formula	symmetry	system	functional	result	experimental value
CdCl2	P-3m1	-	rev-vdW-DF2	theoretical band-gap energy 3.31 eV	CdCl2 (phase not stated): band gap = 6.7 eV (35 K, approximate, onset of interband transition above exciton peak, reflectance)
VNbO₅	P4/nmm	-	PET-OMat-S+D3(BJ) (machine-learned potential)	wavenumber of the lowest-lying optical phonon at the Brillouin zone centre (negative if imaginary) 70.23 cm⁻¹	-
CFC-13	Cmc2₁	P = 2 GPa	HSE06+D3	volume 14.2 Å³ per atom	-
SrGa2O4	Fd-3m	-	r2SCAN meta-GGA	volume 12.6 Å³ per atom	SrGa2O4 (P21/c): volume = 14.42 Å³/atom (diffraction)